Simulation summary

Ti4In2CO (P-3m1) by DFT (PBE) (remark: doubtful: it includes the strain energy of another functional's geometry) -> ΔE_f -1.0 eV atom⁻¹
YPd2Sb2 (P4/nmm) by LAK (remark: doubtful: it includes the strain energy of another functional's geometry) -> ΔE_f -0.6 eV atom⁻¹
LiZn5O3F5 (R3m) by SevenNet-0 (machine-learned potential) -> ΔE_f -2.0 eV atom⁻¹
rock-salt LaS (Fm-3m) by DFT (PBEsol) -> ΔE_f -2.3 eV atom⁻¹; vs experiment: formation enthalpy = -455 kJ/mol (298 K, thermochemical tables)